Calculated properties

According to DFT (PBEsol), MoAl3 (P4/mmm) (on the lattice of CoAl3) has a theoretical energy gap of 0.00 eV. Measurements on unstrained MoAl3 (phase not stated) find a band gap of 0 eV (metallic, no gap).
At the PET-OMAD-S (machine-learned potential) level, InGaN2 (P3m1) shows a volume of 13.4 Å3/atom.
At the SevenNet-l3i5+D3(BJ) (machine-learned potential) level, Zr2FeSe2S2 (Cm) (remark: without LO-TO splitting) shows a highest phonon wavenumber at q = 0 (without LO–TO splitting) of 414 1/cm.
At the DFT (r2SCAN) level, Li5PS4Cl2 (Amm2) (uniaxial [010] strain of +0.75%) shows a longest center-to-vertex distance in the Li coordination polyhedron of 2.703 Å.
According to DFT (r2SCAN), Cd3BeS3Se (P3m1) has an orientationally averaged effective hole mass (harmonic average) of 0.501 m_0.
At the DFT (PBE) level, layered perovskite Li2SrTa2O7 (I4/mmm) (uniaxial [001] strain of +3%) shows an avg. transverse strain ε_T of -0.426 %.
According to PBE+D3(BJ), ScVAs3I3 (Pm) ((001) biaxial strain, ε = +1.2%) has a magnetization M of 0.27 μB/atom.
At the HSE06@PBE level, 2H-WS2 ((0001) biaxial strain, ε = +1.5%) shows a theoretical energy gap of 1.40 eV. Measurements on WS2 (layered van der Waals crystal, P63/mmc) find a band gap of 1.4 eV (300 K, ionic liquid-gated ambipolar transistor transfer curves).
According to DFT (PBEsol), Sn3Ge3N8 (Pm) (+1.5% biaxial strain in the (001) plane) has a strain-induced change in total energy of 3.343 meV per atom and a half-trace of the in-plane stress tensor (compression negative) of 2.782 GPa.
At the PET-OMat-S+D3(BJ) (machine-learned potential) level, tetragonal BiOCl (at 6 gigapascals) shows a lowest ω_opt(Γ) (< 0 if imaginary) of 81.85 1/cm.
At the GW (G₀W₀@PBE) level, rock salt MgO shows a theoretical smallest valence-to-conduction band gap at the same k-point of 6.903 eV. In the lab, it shows a band gap of 7.8 eV.
According to DFT-LDA, CrMoN2 (P3m1) (remark: doubtful: it includes the strain energy of another functional's geometry) has an E_f of -0.87 eV/atom.